First-principles data

The (10$\bar{1}$0) face of hexagonal SrAu$_2$In (P6$_3$/mmc) (film thickness 12.4 Å) was studied in DFT-HSE06, where its workfunction equals 3.19 eV.
monoclinic La$_5$Ir$_2$Zn$_5$ (C2/m) was studied in DFT-PBEsol, where its Θ$_D$ (elastic) equals 147.1 K.
Within r²SCAN+D3(BJ), substitutional Ti on the Bi site (7-fold site) in orthorhombic Bi$_2$OSF$_2$ (Pmc2$_1$) (substituted fraction x = 1/8) is found to have an average nearest-neighbor distance at the 7-coordinate dopant site of 2.221 Å and a volume change per atom of -1.695 %.
Within DFT-PBEsol, substitutional Ga on the Zn site (site 4 of 5) in monoclinic MgZn$_5$S$_4$Se$_2$ (Cm) (substituted fraction x = 1/10) is found to have a ΔE$_{sub}$ of 1.42 eV.
Within DFT-PBEsol, tetragonal Hf$_2$TiCrN$_4$ (I$\bar{4}$m2) is found to have a K$_0$ of 267 GPa.
A neutral I vacancy (site 2 of 2) in Sn3Br2I4 (P-3m1) (36-atom cell, from the pure elements) was studied in r²SCAN+rVV10, where its formation energy E$_f$ equals 2.72 eV.
Neutral H at an interstitial site in tetragonal PtNi$_4$ (I4/m) (simulation box of 30 atoms) was studied in HSE12 (remark: doubtful: the cells may be in different spin or electronic states, so their differences needn't come from the stated change), where its D(E) averaged from about 0.4 eV below to about 0.4 eV above E$_F$ equals 0.234 states/eV per atom, its near-E$_F$ spin polarization equals -21.33 %, its total spin moment per cell equals 23.45 μB and its largest single-site spin moment (m$_{max}$) equals 1.292 μB.
Substitutional P on the S site in tetragonal In$_2$S$_2$Se (I4$_1$md) (substituted fraction x = 1/16) was studied in vdW-DF-C09 (remark: doubtful: it includes the strain energy of another functional's geometry), where its ΔE$_{sub}$ equals 2.48 eV.
monoclinic Ga$_4$N$_3$As (Cm) was studied in DFT-HSE06, where its D(E) averaged from about 0.2 eV below to about 0.2 eV above E$_F$ equals 0.039 states/eV per atom.
The (10$\bar{1}$0) face of hexagonal GdCd$_3$ (P6$_3$/mmc) (film thickness 11.4 Å) was studied in DFT-HSE06, where its total magnetic moment per atom equals 1.90 μB per atom.
Neutral H at an interstitial site in triclinic BaCuN (P$\bar{1}$) (vs. pure elements, 36 atoms/cell) was studied in DFT-r2SCAN, where its formation energy E$_f$ equals 0.21 eV.
A neutral O interstitial in cubic Cu$_6$SnO$_8$ (Fm$\bar{3}$m) (simulation box of 30 atoms) was studied in DFT-PBEsol, where its D(E) averaged from about 0.4 eV below to about 0.4 eV above E$_F$ equals 0.541 states/eV per atom.
Substitutional Lu on the Ti site (8-fold site) in hexagonal pentatitanium trisilicide (substituted fraction x = 1/20) was studied in PET-OMAD-S (machine-learned potential), where its ΔE$_{sub}$ equals 1.69 eV.
Within DFT-PBEsol, Ca4PoTe3 (Pm-3m) is found to have a volume of 31.8 Å^3/atom.
Within PET-OMat-S (machine-learned potential), a neutral S vacancy (site 3 of 3) in MgZn3S3Te (Pm) (32-atom cell, from the pure elements) is found to have a formation energy E$_f$ of 3.50 eV.
The (010) face of monoclinic Ba$_4$TeI$_4$ (C2/m) (film thickness 7.3 Å) was studied in DFT-HSE06 (remark: doubtful: it includes the strain energy of another functional's geometry), where its surface energy γ equals 0.32 J/m².
Within DFT-HSE06, substitutional Cu on the Zn site in orthorhombic Mg$_2$ZnS$_2$Se (Cmc2$_1$) (substituted fraction x = 1/8) is found to have a unit-cell parameter a of 12.04 Å, a unit-cell edge length b of 7.001 Å, a c-axis length of 6.503 Å, an average nearest-neighbor distance at the 4-coordinate dopant site of 2.384 Å and a volume change per atom of -0.249 %.
Within r²SCAN+SOC, the neutral Mg vacancy (12-fold site) in tetragonal Mg$_8$LaZn$_4$ (I4/mmm) (simulation box of 52 atoms) is found to have a D(E) averaged from about 0.4 eV below to about 0.4 eV above E$_F$ of 0.383 states/eV per atom.
Within WC, substitutional Mg on the Hf site in scheelite hafnium germanate (substituted fraction x = 1/4) is found to have a total spin moment per cell of 2 μB and a largest single-site spin moment (m$_{max}$) of 0.208 μB.
Within DFT-r2SCAN, neutral O at an interstitial site in hexagonal Ti$_4$GaAlN$_2$ (P$\bar{6}$m2) (vs. pure elements, 32 atoms/cell) is found to have a formation energy E$_f$ of -3.38 eV.
A neutral Pd vacancy in Pt6PdSn (P4/mmm) (32-atom cell, from the pure elements) was studied in r²SCAN+SOC (remark: doubtful: it includes the strain energy of another functional's geometry), where its formation energy E$_f$ equals 0.95 eV.
Within DFT-HSE06, BaSrCrO4 (P21/m) is found to have a shortest nearest-neighbor distance of 1.732 Å.
Substitutional Y on the Ta site in trigonal tantalum disilicide (TaSi$_2$) (P3$_2$12) (substituted fraction x = 1/9) was studied in HSEsol+SOC, where its D(E) averaged from about 0.4 eV below to about 0.4 eV above E$_F$ equals 0.213 states/eV per atom.
Within MACE-MPA-0 (machine-learned potential), rhombohedral Sc$_6$BiO$_{12}$ (R$\bar{3}$) is found to have a polycrystalline shear modulus in the Voigt-Reuss-Hill approximation of 64.72 GPa, a Young's modulus (Voigt–Reuss–Hill average) of 168.5 GPa, an elastic modulus C$_{11}$ of 225.6 GPa, an elastic modulus C$_{12}$ of 105.7 GPa, an elastic modulus C$_{13}$ of 91.65 GPa and an elastic modulus C$_{33}$ of 247.6 GPa.
P substituting for Ir in IrO2 (P42/mnm) (1 in 8) was studied in DFT-r2SCAN, where its D(E) averaged from about 0.4 eV below to about 0.4 eV above E$_F$ equals 0.379 states/eV per atom.
Within DFT-HSE06, substitutional Zr on the Hf site (site 4 of 5) in orthorhombic Hf$_7$TiC$_2$N$_2$ (Pmm2) (substituted fraction x = 1/21) is found to have a D(E) averaged from about 0.4 eV below to about 0.4 eV above E$_F$ of 0.362 states/eV per atom.
Within MACE-MPA-0 (machine-learned potential), tetragonal Hf$_4$NbN$_4$ (I4/m) is found to have a volume of 12.7 Å^3/atom.
Si substituting for Ti in δ′-Ti2N (I41/amd) (2.78% Si) was studied in DFT-PBEsol, where its D(E) averaged from about 0.4 eV below to about 0.4 eV above E$_F$ equals 0.480 states/eV per atom.
The (110) face of tetragonal ScHfRhZn (P4mm) (film thickness 6.9 Å) was studied in optPBE-vdW (remark: doubtful: it includes the strain energy of another functional's geometry), where its surface energy γ equals 1.54 J/m².
A neutral K interstitial in hexagonal KLuO$_2$ (P6$_3$/mmc) (vs. pure elements, 32 atoms/cell) was studied in DFT-PBEsol (remark: doubtful), where its formation energy E$_f$ equals 5.76 eV.
Within CAM-B3LYP, substitutional Fe on the Cd site in cadmium(II) telluride (CdTe) (substituted fraction x = 1/16) (remark: doubtful) is found to have a calculated maximum gap around the Fermi energy of 3.990 eV. Experimentally, undoped CdTe (F-43m) has a band gap of 1.44 eV.
Within r²SCAN+D3(BJ), triclinic Nb$_2$AgF$_{12}$ (P$\bar{1}$) is found to have a ΔH$_f$ of -2.91 eV/atom.